[MGGAC] ordered Al0.5Ga0.5 (Pm-3m, no. 221): DOS near EF (about ±0.2 eV) = 0.382 states/eV per atom, mean Fermi speed = 17.12 10⁵ m/s
[GGA-PBEsol] Hf2W2N3 (Imm2, no. 44), -3% (010) biaxial strain, out-of-plane dimension fixed: DOS near EF (about ±0.2 eV) = 0.423 states/eV per atom, strain energy Es = 58.11 meV per atom, avg. in-plane stress (+ = tension) = -28.63 GPa
[rMGGAC] Fe2Sn (P-3m1, no. 164): DOS near EF (about ±0.2 eV) = 0.438 states/eV per atom, mean Fermi speed = 5.708 10⁵ m/s, spin polarization near EF = -39.66 %, highest spin moment of any atom = 2.779 μB
[r²SCAN] NiAl4 (I4/m, no. 87): DOS near EF (about ±0.2 eV) = 0.400 states/eV per atom
[vdW-DF-cx] BaMn2NP (Cmcm) (remark: not the ground state): DOS near EF (about ±0.2 eV) = 0.765 states/eV per atom, spin polarization near EF = -27.37 %, highest spin moment of any atom = 1.208 μB
[r²SCAN] FeNi2S4 (C2/m, no. 12) (remark: doubtful: it relaxed to a cell whose proportions differ from the given one's by over 8%): DOS near EF (about ±0.2 eV) = 0.409 states/eV per atom, spin polarization near EF = -59.83 %, polycrystalline shear modulus in the Voigt-Reuss-Hill approximation = 42.47 GPa, isotropic Young's modulus in the Voigt–Reuss–Hill (VRH) scheme = 108.2 GPa, highest spin moment of any atom = 3.395 μB, polycrystalline Poisson's ratio ν (Hill average) = 0.274
[HSE] HgGe2SnSe4 (Cmmm): DOS near EF (about ±0.2 eV) = 0.101 states/eV per atom
[GGA-PBEsol] ScBN2 (C2/m, no. 12), uniaxially strained by +2% along [100], zero transverse strain: DOS near EF (about ±0.2 eV) = 0.148 states/eV per atom, strain energy Es = 4.679 meV per atom, uniaxial stress (+ tensile, − compressive) = 8.283 GPa
[GGA-PBEsol] ordered LaScHf0.5Zr0.5Pt2 (C222, no. 21): DOS near EF (about ±0.2 eV) = 0.791 states/eV per atom
[MS2] D019 Fe3Ge, -3.6% biaxial strain parallel to (0001): DOS near EF (about ±0.2 eV) = 0.497 states/eV per atom, spin polarization near EF = -9.78 %, highest spin moment of any atom = 2.184 μB, strain energy Es = 46.42 meV per atom, avg. in-plane stress (+ = tension) = -19.45 GPa [measured: unstrained Fe3Ge (hexagonal kagome, Mn3Sn type, P63/mmc): ordered moment = 2 μB (for Fe)]
[vdW-DF-cx] TaBAsO (P4/nmm, no. 129): DOS near EF (about ±0.2 eV) = 0.483 states/eV per atom
[r2SCAN+SOC] BaZnSb2 (P4/nmm), +2.4% biaxial strain in the (001) plane, other dimensions held (remark: doubtful): DOS near EF (about ±0.2 eV) = 0.145 states/eV per atom
[r²SCAN] Mo2Ir3Co3 (Pm, no. 6), uniaxial strain ε = +0.5% along [100]: DOS near EF (about ±0.2 eV) = 0.468 states/eV per atom, spin polarization near EF = 15.86 %, highest spin moment of any atom = 1.440 μB, strain energy Es = 0.335 meV per atom, uniaxial stress (+ tensile, − compressive) = 1.877 GPa
[r²SCAN] Sn4CSi3 (Amm2, no. 38), +0.5% biaxial strain parallel to (001): DOS near EF (about ±0.2 eV) = 0.085 states/eV per atom, strain energy Es = 0.400 meV per atom, avg. in-plane stress (+ = tension) = 0.577 GPa
[r²SCAN] FePd5 (P4/mmm, no. 123): DOS near EF (about ±0.2 eV) = 1.010 states/eV per atom, spin polarization near EF = -50.29 %, highest spin moment of any atom = 3.370 μB
[DFT-LDA] Sc4GaC2Sb (P-6m2, no. 187): DOS near EF (about ±0.2 eV) = 0.379 states/eV per atom
[DFT-LDA] U2CoC2 (I4/mmm, no. 139): DOS near EF (about ±0.2 eV) = 1.297 states/eV per atom, elastic constant C11 = 234.5 GPa, elastic constant C12 = 225.7 GPa, elastic constant C13 = 90.99 GPa, elastic constant C33 = 407.9 GPa, elastic constant C44 = -13.25 GPa
[GGA-PBEsol] Co3Pd (P-6m2, no. 187), in the ferromagnetic phase: DOS near EF (about ±0.2 eV) = 0.982 states/eV per atom, mean Fermi speed = 3.042 10⁵ m/s, spin polarization near EF = -68.16 %, highest spin moment of any atom = 1.839 μB
[vdW-DF-cx] Cr8Ir (I4/mmm, no. 139): DOS near EF (about ±0.2 eV) = 1.013 states/eV per atom
[HSE] ordered Zr1.5Ti0.5CSn (P3m1, no. 156), uniaxial strain ε = +2.4% along [11-20]: DOS near EF (about ±0.2 eV) = 0.321 states/eV per atom, strain energy Es = 7.059 meV per atom, uniaxial stress (+ tensile, − compressive) = 5.509 GPa
[HSE] Mn2Fe3Pd2Ni3 (P4/mmm, no. 123): DOS near EF (about ±0.2 eV) = 0.283 states/eV per atom, spin polarization near EF = -22.42 %, highest spin moment of any atom = 4.079 μB
[WC] BaLaPt (P4/nmm, no. 129), constrained to the BaCaPt lattice (remark: doubtful): DOS near EF (about ±0.2 eV) = 1.071 states/eV per atom
[r²SCAN] NiCoAl2 (P4/mmm, no. 123): DOS near EF (about ±0.2 eV) = 0.243 states/eV per atom, mean Fermi speed = 8.229 10⁵ m/s, spin polarization near EF = 30.57 %, highest spin moment of any atom = 1.030 μB
[optB88-vdW] 1T-NbTe2 (P-3m1): DOS near EF (about ±0.2 eV) = 0.687 states/eV per atom, mean Fermi speed = 4.202 10⁵ m/s
[r²SCAN] Hf2InGe (P4/mmm, no. 123): DOS near EF (about ±0.2 eV) = 0.334 states/eV per atom, mean Fermi speed = 6.116 10⁵ m/s
[HISS] TiTa5Ge3 (R3), -0.8% biaxial strain in the (0001) plane: DOS near EF (about ±0.2 eV) = 0.298 states/eV per atom, strain energy Es = 1.138 meV per atom, avg. in-plane stress (+ = tension) = -1.375 GPa
[HISS] NbCo (Pmma): DOS near EF (about ±0.2 eV) = 0.623 states/eV per atom, mean Fermi speed = 3.929 10⁵ m/s
[rVV10] AuSnBi (I4mm, no. 107), constrained to the AgSnBi lattice (remark: doubtful): DOS near EF (about ±0.2 eV) = 0.495 states/eV per atom, mean Fermi speed = 7.637 10⁵ m/s
[r²SCAN] Ge5C3 (P-4m2, no. 115): DOS near EF (about ±0.2 eV) = 0.226 states/eV per atom
[DFT-LDA] Pd2NiSn (P4/nmm, no. 129): DOS near EF (about ±0.2 eV) = 0.425 states/eV per atom
[DFT-LDA] Ti3Si (Fm-3m, no. 225): DOS near EF (about ±0.2 eV) = 1.456 states/eV per atom, mean Fermi speed = 1.908 10⁵ m/s, spin polarization near EF = -12.16 %, highest spin moment of any atom = 0.425 μB
[GGA-PBEsol] HgSiSe (P3m1, no. 156), at 3 GPa: DOS near EF (about ±0.2 eV) = 0.304 states/eV per atom, mean Fermi speed = 8.709 10⁵ m/s